Computed values

- CaSn2 (P-3m1): r2SCAN meta-GGA volume per atom 30 Å3/atom
- AlISe (P2$_{1}$/m): r²SCAN+rVV10 ΔH$_{f}$ -0.9 eV atom⁻¹
- TlAuSe (Cmcm): r²SCAN+rVV10 ρ 9.47 g/cm3, signed distance to the hull of all other phases (positive above) 48 meV/atom, atomisation energy per atom 3.20 eV atom⁻¹
- HgNa$_{2}$O$_{2}$ (I4/mmm): r2SCAN meta-GGA ρ 6.06 g/cm3, signed distance to the hull of all other phases (positive above) -143 meV/atom, atomisation energy per atom 2.87 eV atom⁻¹
- As$_{2}$O$_{6}$Sr (P$\bar{3}$1m): r²SCAN+rVV10 volume per atom 12 Å3/atom
- Cu$_{2}$InS$_{3}$ (Cc), spin-unpolarized: r²SCAN+rVV10 ΔH$_{f}$ -0.5 eV atom⁻¹
- orthorhombic Cs$_{2}$MoO$_{4}$: r²SCANh calculated band gap E$_{g}$ 6.0 eV
- Ca$_{2}$Cl$_{2}$S (P$\bar{3}$m1): HSE06 hybrid DFT calculated lowest direct bandgap 5.38 eV
- RbSiF5 (I-4): HSE06 hybrid DFT volume per atom 18 Å3/atom
- La$_{2}$N$_{3}$NaNi$_{2}$ (I4/mmm): DFT (PBE) ρ 5.77 g/cm3, signed distance to the hull of all other phases (positive above) -6 meV/atom, atomisation energy per atom 5.05 eV atom⁻¹, D(E$_{F}$) 0.45 per eV per atom
- C$_{8}$F$_{7}$Ge$_{2}$ (P1), spin-unpolarized: r²SCAN+rVV10 ΔH$_{f}$ -1.2 eV atom⁻¹
- CuHgIS (Pna2$_{1}$): r²SCAN+rVV10 volume per atom 26 Å3/atom [measured: volume 26.11 Å³/atom (diffraction)]
- CeGeSc (I4/mmm): r2SCAN meta-GGA largest local moment 1.23 μB, magnetization 0.32 T, magnitude of the spin polarization at the Fermi level 75 %, energy gain of the FM state over the most stable alternative spin configuration -17 meV per magnetic atom [measured: CeGeSc (P-1): ordered moment 1.42 μB (for Ce, 1.5 K, neutron powder diffraction)]
- F$_{3}$MnNa (I4/mcm), transition: Néel: r²SCAN+U fit to orders, mean field T_N^MF (total-energy mapping) 112 K
- anti-K2NiF4-type Ba$_{4}$OSb$_{2}$: r2SCAN meta-GGA elastic shear modulus 23 GPa, Young's modulus E 57 GPa
- Al$_{2}$BeO$_{4}$ (P$\bar{4}$): DFT (PBE) magnetization M 0.0 μB/atom